rock-salt PbSe | DFT-PBE | TO phonon wavenumber at the Brillouin zone centre 30.9 cm^-1 [lab value: zone-centre TO phonon = 44 cm⁻¹ (NaCl type, 77 K)]
L12 CrPt₃ [Pm3̄m] | revPBE | lattice parameter a 3.933 Å [lab value: a = 3.873 Å (diffraction)]
NaTl-type LiIn | HSE06+D3 | mean atomic volume 18.3 Å3/atom [lab value: volume = 19.53 Å³/atom (diffraction)]
cubic NiCr₂O₄ | DFT-PBE | spin contribution to the Ni magnetic moment 1.27 Bohr magnetons | spin contribution to the Cr magnetic moment 2.29 Bohr magnetons [lab value: NiCr2O4 (Fddd): ordered moment = 1.83 μB (for Ni, 2 K, neutron powder diffraction), ordered moment = 1.49 μB (for Cr, 2 K, neutron powder diffraction)]